Q: What does DFT (PBEsol) give for CrPt5 (space group Pm) (uniaxial [010] strain of -1.2%)?
A: The largest Pt–ligand distance in the first coordination shell is 2.904 Å and the mean strain normal to the load axis is 0.368 %.

Task: estimate the DFT (PBEsol) result for Sn2GeN (space group P63/mmc).
Answer: volume 18 Å3/atom

Task: estimate the r2SCAN meta-GGA result for Mn2C (space group I4/mcm).
Answer: N(E) within ~0.2 eV of E_F 0.561 states/eV per atom, degree of spin polarisation around E_F 16.81 % and maximum local spin moment 2.734 Bohr magnetons

Task: estimate the r2SCAN meta-GGA result for Au2CuSbS4 (space group I-42m).
Answer: formation energy from the elements -0.1 eV/atom

Q: What does optPBE-vdW give for CuMoSe4 (space group P1) (P1 configuration, 67% heteroatomic pairs)?
A: The computed bandgap is 0.0 eV.

Task: estimate the DFT (PBEsol) result for β′-TiCu4 (under biaxial strain of +1.5% in the (001) plane).
Answer: volume 12 Å3/atom

Task: estimate the PET-OMAD-S+D3(BJ) (machine-learned potential) result for Al5GaSb5As (space group P1).
Answer: Θ_D (elastic) 279.8 K

Q: What does HSE06 hybrid DFT give for Sc2TeN (space group P4/mmm)?
A: The N(E) within ~0.2 eV of E_F is 0.253 states/eV per atom and the avg. Fermi velocity v_F is 8.366 10⁵ m/s.

Task: estimate the HSE06 hybrid DFT result for ilmenite zinc metastannate (uniaxial [0001] strain of -2%).
Answer: computed bandgap 3.4 eV
Experiment gives unstrained ZnSnO3 (R-3) an optical gap of 3.7 eV (at an unstated temperature, by optical absorption).

Q: What does HSE06 hybrid DFT give for Hf5Os4Co (space group P4/mmm) (-3% biaxial strain in the (001) plane)?
A: The net magnetization is 0.1 μB/atom.

Task: estimate the r2SCAN meta-GGA result for Mg2HfIn (space group P4/mmm).
Answer: a 4.325 Å, c-axis length 4.495 Å, volumetric mass density 6.752 g/cm^3 and mean nearest-neighbour (NN) spacing 3.058 Å

Task: estimate the r2SCAN meta-GGA result for KCdGeO3F (space group P-6m2) (at the lattice parameters of KSrGeO3F).
Answer: mean nearest-neighbour (NN) spacing 2.032 Å and average distance from the Cd site to its 2 nearest neighbors 2.304 Å

Task: estimate the OFR2 result for RbAuTeSe2 (space group C2/c) (at the lattice parameters of CsAuTeSe2).
Answer: computed bandgap 0.9 eV

Q: What does DFT (PBEsol) give for Sc6O6SeS2 (space group P-31m)?
A: The formation energy from the elements is -3.1 eV/atom.

Task: estimate the HSE06+D3 result for 2H-WS2 (space group P63/mmc) (+2.4% shear strain between [1-100] and [0001]).
Answer: computed lowest direct band-gap energy E_dir 2.357 eV, E(ε) − E(0) 0.360 meV/atom and shear stress component 0.267 GPa
In the lab, WS2 (P63/mmc) shows a smallest direct gap of 1.97 eV (roughly, as the A exciton's energy, at an unstated temperature, by spectroscopic ellipsometry, on exfoliated multilayer flakes).

Task: estimate the MEAM (force field) result for beta′-TiNi2Al (under biaxial strain of -0.8% in the (001) plane).
Answer: E(ε) − E(0) 0.503 meV/atom and average in-plane stress (σ_xx + σ_yy)/2 (tensile > 0) -0.960 GPa